Calculated properties

Formula, Symmetry, Case, Theory, Volume [Å³ per atom], observed
Cu, Fm-3m, -, PBE, 12.1, volume 11.50 Å³/atom (diffraction)
GeSiO4, P21, -, PBEsol, 14.7, -
forsterite (Mg2SiO4), Pnma, -, PBE+D3, 10.6, "volume 10.31 Å³/atom (77 K, diffraction)"
GeSi5C6, P31m, +1% biaxial strain in the (10-10) plane, GFN1-xTB (tight binding), 11.6, -
SiC, P-6m2, +1.2% biaxial strain in the (0001) plane, GFN1-xTB (tight binding), 16.3, unstrained SiC (R3m): volume 10.36 Å³/atom (diffraction)
Cs2TaNbO6, P4/mmm, -, MACE-MPA-0 (machine-learned potential), 14.4, -
HfTaCN, Pmn21, -, PET-OMAD-S (machine-learned potential), 11.5, -
SrCeO3, P3m1, -, PBE+D3, 15.4, -
NbW2MoS8, P3m1, at 4 GPa, GFN1-xTB (tight binding), 16.0, -
Gd4S3Br6, C2/c, -, PBE+U, 27.3, -
GeZnS2, P4mm, at 6 GPa, rev-vdW-DF2, 17.9, -
HfTiGe2Si2, F222, +1.6% biaxial strain in the (010) plane, PBEsol, 16.1, -
MgZnO2, R-3m, +1.2% biaxial strain in the (0001) plane, optB88-vdW, 10.0, -
InVO3, Pnma, -, PET-OMat-S (machine-learned potential), 11.4, -
TaNbRu2, P4/mmm, -2.4% biaxial strain in the (001) plane, PET-OMat-S (machine-learned potential), 15.8, -
InGa2SbBi2, P3m1, +0.75% biaxial strain in the (0001) plane, PBEsol, 33.1, -